Simulation summary

Calculations on 1T-TaTe2 (P-3m1) with DFT (LDA) yield a density of states within about 0.2 eV of the Fermi level of 0.576 states/eV per atom and a mean Fermi velocity of 5.401 10⁵ m/s.

Measurements on C24H16S2 (P21/c) at ambient pressure find a volume of 10.14 Å³/atom (293 K, diffraction). Calculations on C24H16S2 (P21/c) (at p = 1.5 GPa) with PET-MAD-S 1.6+D3(BJ) (machine-learned potential) yield a volume of 9 Å³ per atom.

With optB88-vdW, we obtain for C8H6N2S6 (P21/c) (at p = 1.5 GPa) a hole mass (harmonic mean over directions) of 0.952 m_e.

With DFT (PBEsol), we obtain for RbBrI6 (R-3m) (lattice parameters set to KBrI6 values) a hole mass (harmonic mean over directions) of 1.633 m_e.

Calculations on ZnGaSnBi3 (Imm2) with r2SCAN+D3(BJ) yield a theoretical band gap of 0.0 eV.

With PET-OMat-S (machine-learned potential), we obtain for Ti3Co2Ga3 (P-62m) a lowest optical phonon at the zone centre (negative if imaginary) of 128.0 cm⁻¹.

Calculations on Au2ZnIn3 (Pn-3m) with DFT (r2SCAN) yield a bulk modulus of 80 GPa.

Calculations on TaCu5 (P-62m) (+3% uniaxial strain along [0001]) with PET-MAD-S 1.6 (machine-learned potential) yield a volume of 13 Å³ per atom.

With r2SCAN+rVV10, we obtain for Pb2GeI6 (R-3m) a formation energy of -0.9 eV per atom.

With DFT (r2SCAN), we obtain for Ta3W (Immm) a longest distance from W to its first shell of neighbours of 2.829 Å.

With DFT (r2SCAN), we obtain for In6GaSb7 (R3) a formation energy of -0.2 eV per atom.

Calculations on Na2ZnMnCl6 (R3) (lattice parameters set to Na2CdMnCl6 values) with DFT (PBEsol) yield a mean distance to the nearest neighbour of 2.530 Å and a mean distance from the Zn site to its 6 nearest neighbours of 2.516 Å.

With B1WC, we obtain for Ge2H7NS (Cc) a theoretical smallest direct gap of 4.018 eV.

With DFT (PBEsol), we obtain for SrCu6F8 (R-3) ((0001) in-plane biaxial strain of +0.75%) an electron effective mass of 1.07 electron masses.

Experimentally, unstrained HgS (P3221) has a volume of 23.55 Å³/atom (diffraction). Calculations on α-HgS ((11-20) in-plane biaxial strain of +0.75%) with DFT (LDA) yield a volume of 21 Å³ per atom.

Calculations on FeAuBi4 (P2/m) (lattice parameters set to FeAuSb4 values) with DFT (PBEsol) yield a density of states within about 0.2 eV of the Fermi level of 0.495 states/eV per atom.